PET-MAD-S 1.6 (machine-learned potential) gives the (001) surface plane of pyrite-type IrS2 (11.3-Å-thick slab) a surface energy of 0.7 J/m².

DFT (PBEsol) predicts that a neutral P vacancy in BP in Imm2 (under -1.2% of biaxial strain in the (110) plane, 32-atom cell) has a mean outward shift of the defect site's first shell of neighbours of 0.087 Å and a largest shift of a host atom of 0.117 Å.

PET-OMat-S (machine-learned potential) predicts that GaAlAsP in I2_12_12_1 has a shear modulus (Hill average) of 43.32 GPa, a Young's modulus (Hill average) of 107.8 GPa, an energy of mixing from GaAlAs2 and GaAlP2 in the P-4m2 structure of 3.249 meV/atom, a Poisson's ratio (Hill average) of 0.245, a Vickers hardness (empirical estimate) of 6.541 GPa and a longitudinal speed of sound in a polycrystal of 5.815 km/s.

DFT (PBEsol) predicts that the (010) surface plane of ScNbGa2Sb2 in Amm2 (7.9-Å-thick slab) has a work function of 4.3 eV.

DFT (PBEsol) predicts that a slab cut parallel to the (111) plane of PtFe3 (thickness of about 8 Å, with substitution of the outermost Pt by Pd) (remark: doubtful) has a spin polarisation near the Fermi level of -67.68 %.

PW91 gives HfVO4 in Pmc2_1 a net moment of 0.2 μB per atom.

HSE06 hybrid DFT predicts that RbNaTiF6 in F-43m has a calculated band gap of 7.0 eV.

PET-OMat-S (machine-learned potential) predicts that an Ag-for-Ir substitution (Ag_Ir) in LaIrSi3 in I4mm (1-in-5 replacement) has a substitution energy of 2.7 eV.

PET-OMat-S (machine-learned potential) gives the (100) surface plane of Pb2SSe in P4/nmm (8.6-Å-thick slab) a surface energy of 0.2 J/m².

MACE-MPA-0 (machine-learned potential) predicts that RbNaTa4O12 in F-43m (remark: doubtful: the cell and its end members may not have kept one structure) has an energy of mixing from RbTa2O6 and NaTa2O6 in the Fd-3m structure of 2.897 meV/atom.

r2SCAN meta-GGA gives an As-for-S substitution (As_S) in wurtzite CdS in P6_3mc (doped with 25% arsenic and biaxially strained by -0.8% in the (0001) plane) (remark: doubtful) a net spin moment of the cell of 0.190 μB and a largest spin moment on one atom of 0.069 μB.

DFT (PBEsol) gives Zn substituting for Mg in Au2Mg in I4/mmm (11.1% Zn) a density of states within about 0.4 eV of the Fermi level of 0.299 states/eV per atom.

When the (001) surface of TiO2 (P42/mnm) is measured, the ionisation energy is 7.36 eV (single crystal, (001) face, photoelectron spectroscopy). DFT (PBEsol) predicts that the (001) surface plane of rutile TiO2 in P4_2/mnm (4.4-Å-thick slab) has an ionization potential of 5.4 eV.

DFT-LDA predicts that TaWS4 in Cm has a volume of 17 Å³ per atom.

WC predicts that a sheet of CrSiTe3 in R-3 (2 layers) has a net moment of 0.6 μB per atom.

HSE06@PBE gives a two-dimensional crystal of Sn2Pt2S3Se5 in Pm (2-layer slab) (remark: doubtful) an electron affinity of 4.6 eV.